orthorhombic WSeTe in Pnnm, No. 58 was studied in HSE06@PBE, where its calculated direct band gap equals 1.322 eV.
A sheet of MoWSe4 in C2/m (2 layers) was studied in HSE06@PBE, where its calculated E_g equals 1.68 eV. Measurements on Mo0.5W0.5Se2 (monolayer, P63/mmc) find an optical gap of 1.65 eV (monolayer, 12 K, photoluminescence).
Co2Pd2Ag5Sn3 in P3m1 was studied in MACE-MPA-0 (machine-learned potential), where its atomic volume equals 17.4 Å^3/atom.
A neutral Na vacancy in cubic Na3SbO3 in I-43m, No. 217 (simulation box of 28 atoms) was studied in GGA-PBEsol, where its total spin magnetic moment of the cell equals 0.994 Bohr magnetons and its largest local spin magnetic moment μ_spin equals 0.077 Bohr magnetons.
The neutral Ga self-interstitial in orthorhombic ordered Ga0.75Al0.25P in Pmm2, No. 25 (simulation box of 32 atoms) was studied in GGA-PBEsol (remark: doubtful), where its total spin magnetic moment of the cell equals 0.154 Bohr magnetons and its largest local spin magnetic moment μ_spin equals 0.004 Bohr magnetons.
The (110) facet of xenotime yttrium(III) phosphate in I41/amd, No. 141 (slab thickness = 7.3 Å) was studied in LDA, where its valence band maximum below the vacuum level equals 7.64 eV.
A sheet of MnGeCl6 in R3 (1 layer) was studied in GGA-PBEsol, where its total magnetic moment per atom equals 0.62 Bohr magnetons per atom.
Within r²SCAN, AuGa2 in Fm-3m (remark: doubtful) is found to have a DOS near E_F (about ±0.4 eV) of 0.273 states/eV per atom.
Within r²SCAN, a neutral Rb vacancy in cubic ordered K0.5Rb0.5Au in Fm-3m, No. 225 (32-atom cell, chemical potentials of the pure elements) (remark: doubtful) is found to have a defect formation enthalpy ΔH_f of 2.91 eV.
tetragonal RuHfSr2O6 in I4/m, No. 87 was studied in SevenNet-l3i5 (machine-learned potential), where its atomic volume equals 13.2 Å^3/atom.
orthorhombic BiY3O4S2 in Amm2, No. 38 was studied in GGA-PBEsol, where its conduction-band effective mass equals 1.05 m₀.
Within GGA-PBEsol, trigonal Cd2CaP2 in P-3m1, No. 164 is found to have a lattice parameter a of 4.252 Å and a length of lattice vector c of 6.931 Å. When it is measured, a = 4.277, c = 7.031 Å (diffraction).
The (010) facet of monoclinic YCeNa2Se4 in C2/m, No. 12 (slab thickness = 4.2 Å) was studied in r²SCAN, where its total magnetic moment per atom equals 0.12 Bohr magnetons per atom.
Within r²SCAN, the (11-20) surface of MoP in P-6m2 (9.6 Å film) is found to have a DOS near E_F (about ±0.2 eV) of 0.830 states/eV per atom.
A Cl dopant on a Se site in trigonal ZrSeTe in P-3m1, No. 164 (substitution level 1/8) was studied in MACE-MPA-0 (machine-learned potential) (remark: doubtful: it includes the strain energy of another functional's geometry), where its substitutional energy equals -0.61 eV.
The (10-10) facet of wurtzite carborundum (10.7-Å-thick slab passivated with hydrogen) was studied in HSE06@PBE, where its conduction band minimum below the vacuum level equals 1.84 eV.
Within GGA-PBEsol, monoclinic CuCo2 in C2/m, No. 12 is found to have a total magnetic moment per atom of 1.07 Bohr magnetons per atom.
The (11-20) surface of Si3CGe2 in P3m1 (3.6 Å film) was studied in PET-OMat-S (machine-learned potential), where its γ_surf equals 0.53 J/m2.
Within GGA-PBE, the (11-20) facet of rhombohedral NaYO2 (sodium yttrium oxide) in R-3m, No. 166 (slab thickness = 6.8 Å) is found to have a valence band maximum below the vacuum level of 4.23 eV.
Within GGA-PBE, the (110) facet of α-elemental iron (slab thickness = 5.9 Å) is found to have a DOS near E_F (about ±0.2 eV) of 1.122 states/eV per atom, a spin polarization near E_F of -21.32 % and a largest local spin magnetic moment μ_spin of 2.580 Bohr magnetons.
monoclinic ordered In4Se1.25S1.75 in Pm, No. 6 was studied in SevenNet-0 (machine-learned potential) (remark: doubtful: it relaxed to a cell whose proportions differ from the given one's by over 8%), where its ΔE_f equals -0.44 eV per atom.
The (001) facet of monoclinic TiGeO4 in P21/c, No. 14 (slab thickness = 4.9 Å) was studied in TPSS, where its conduction band minimum below the vacuum level equals 4.50 eV.
Within GGA-PBE, Ge substituting for P in wurtzite AlP in P63mc (1 in 18) (remark: doubtful: it includes the strain energy of another functional's geometry) is found to have a substitutional energy of 2.49 eV.
The (11-20) facet of delafossite CoPtO2 (slab thickness = 4.2 Å) was studied in GGA-PBEsol, where its mean nearest-neighbour (NN) spacing equals 1.865 Å, its vertical distance between the film's topmost and bottommost nuclei equals 2.779 Å and its minimum distance between any two atoms equals 1.827 Å.
A two-dimensional crystal of monoclinic WTaSe4 in C2/m, No. 12 (thickness 1 layer) was studied in optB88-vdW, where its WF equals 5.47 eV.
Within revPBE, monoclinic W3S5Te in Cm, No. 8 is found to have a calculated direct band gap of 1.675 eV.
Within PET-MAD-S 1.6 (machine-learned potential), orthorhombic NbTaHfC3 in Imm2, No. 44 is found to have a bulk modulus B of 257 GPa.
tetragonal NaC (disodium acetylide) in I41/acd, No. 142 was studied in GGA-PBEsol, where its ΔE_f equals 0.29 eV per atom. When it is measured, the formation enthalpy is 17.16 kJ/mol for Na2C2 (298 K).
A neutral Sn vacancy in triclinic SnGeSi4 in P-1, No. 2 (simulation box of 36 atoms) was studied in GGA-PBEsol, where its average outward breathing displacement of the defect's nearest neighbours equals -0.207 Å and its largest atomic shift in the host crystal equals 0.391 Å.
Within rigid-ion Morse (force field), the (010) facet of monoclinic ordered Mg0.5Zn0.5O in C2/m, No. 12 (slab thickness = 6.0 Å) is found to have a γ_surf of 1.96 J/m2.
Within SevenNet-l3i5 (machine-learned potential), triclinic ZnHg3CdMgTe6 in P1, No. 1 is found to have a ΔE_f of -0.38 eV per atom.
B on a lattice site in a sheet of C (carbon) (substitution level 1/32) was studied in PBE+D3 (remark: doubtful: it includes the strain energy of another functional's geometry), where its substitutional energy equals 1.00 eV.